First-principles data

crystal	theory	cell volume per atom [A^3/atom]	expt.
WC-type tungsten mononitride	SevenNet-0 (machine-learned potential)	10.4	volume = 10.23 Å³/atom (diffraction)